{"compound": "Zn2GeO3", "space_group": "P-1", "method": "r2SCAN", "atomic volume [Å^3/atom]": 13.7}
{"compound": "Hf2GeN4", "space_group": "Pnma", "method": "r2SCAN", "atomic volume [Å^3/atom]": 12.5}
{"compound": "AgTiNS", "space_group": "Pmn21", "method": "r2SCAN", "atomic volume [Å^3/atom]": 15.1}
{"compound": "Fe3GaO6", "space_group": "Ia-3", "method": "r²SCAN+U", "atomic volume [Å^3/atom]": 10.3}
{"compound": "HfGe4Bi5", "space_group": "P4/mmm", "method": "r²SCAN+rVV10", "atomic volume [Å^3/atom]": 27.4}
{"compound": "Sc2SiBr2", "space_group": "P-3m1", "method": "r2SCAN", "atomic volume [Å^3/atom]": 25.4}
{"compound": "SnNbO3", "space_group": "P-1", "method": "r²SCAN+rVV10", "atomic volume [Å^3/atom]": 16.0}
{"compound": "chalcopyrite-type LiPN2", "method": "r²SCAN+rVV10", "atomic volume [Å^3/atom]": 9.2, "experimental value": "volume 9.31 Å³/atom (diffraction)"}
{"compound": "PtHfIrO6", "space_group": "Pmn21", "method": "r2SCAN", "atomic volume [Å^3/atom]": 11.3}
{"compound": "Bi", "space_group": "P-3m1", "system": "spin-unpolarized", "method": "optB86b-vdW", "atomic volume [Å^3/atom]": 37.1, "experimental value": "Bi (R-3m): volume 35.38 Å³/atom (diffraction)"}
{"compound": "BiVO4", "space_group": "P4/nbm", "method": "r2SCAN", "atomic volume [Å^3/atom]": 12.6, "experimental value": "BiVO4 (Pbcn): volume 13.44 Å³/atom (diffraction)"}
{"compound": "Co4Mn4Si7PN16", "space_group": "P1", "method": "r2SCAN", "atomic volume [Å^3/atom]": 10.4}
{"compound": "Lu2HgSiO6", "space_group": "P21/c", "method": "r²SCAN+rVV10", "atomic volume [Å^3/atom]": 12.8}
{"compound": "Ga3Al10O17", "space_group": "P-1", "method": "r2SCAN", "atomic volume [Å^3/atom]": 10.5}
{"compound": "Fe3Ni", "space_group": "P63/mmc", "method": "PBEsol", "atomic volume [Å^3/atom]": 10.3}
{"compound": "BiTa2S7", "space_group": "P-1", "method": "r²SCAN+rVV10", "atomic volume [Å^3/atom]": 19.5}
{"compound": "K3CoTa4Si2O17", "space_group": "C2/m", "method": "r2SCAN", "atomic volume [Å^3/atom]": 11.1}
{"compound": "Mg3Co2Ru", "space_group": "P-3m1", "system": "spin-unpolarized", "method": "r2SCAN", "atomic volume [Å^3/atom]": 14.1}
{"compound": "Sb3Te7", "space_group": "C2/m", "method": "r²SCAN+rVV10", "atomic volume [Å^3/atom]": 32.5}
{"compound": "Pd2S", "space_group": "Imma", "method": "r²SCAN+rVV10", "atomic volume [Å^3/atom]": 16.5}
{"compound": "Sc3BSe6", "space_group": "P-6m2", "method": "r²SCAN+rVV10", "atomic volume [Å^3/atom]": 25.2}
{"compound": "LaCr3Sn", "space_group": "P21/m", "method": "r2SCAN", "atomic volume [Å^3/atom]": 21.1}
{"compound": "FeN", "space_group": "P63mc", "method": "r2SCAN", "atomic volume [Å^3/atom]": 11.1, "experimental value": "FeN (F-43m): volume 9.99 Å³/atom (diffraction)"}
{"compound": "MgGe2Se5", "space_group": "I4/mmm", "method": "r²SCAN+rVV10", "atomic volume [Å^3/atom]": 21.5}
{"compound": "Ru2CuSn", "space_group": "P63/mmc", "method": "r2SCAN", "atomic volume [Å^3/atom]": 16.0}
{"compound": "Zn3RuO5", "space_group": "Pmma", "method": "r²SCAN+U", "atomic volume [Å^3/atom]": 11.2}
{"compound": "Ir2OS3", "space_group": "Cm", "method": "r²SCAN+rVV10", "atomic volume [Å^3/atom]": 15.6}
{"compound": "MgScN", "space_group": "P4/nmm", "method": "r2SCAN", "atomic volume [Å^3/atom]": 14.7}
{"compound": "Mn3MoN4", "space_group": "I-43m", "method": "r2SCAN", "atomic volume [Å^3/atom]": 9.5}
{"compound": "NaFePd2", "space_group": "P4/mmm", "method": "r2SCAN", "atomic volume [Å^3/atom]": 15.1}
{"compound": "CrAgAl2", "space_group": "P4/mmm", "method": "r2SCAN", "atomic volume [Å^3/atom]": 17.3}
{"compound": "La2Dy2Mg2InAl", "space_group": "P-4m2", "method": "r2SCAN", "atomic volume [Å^3/atom]": 27.7}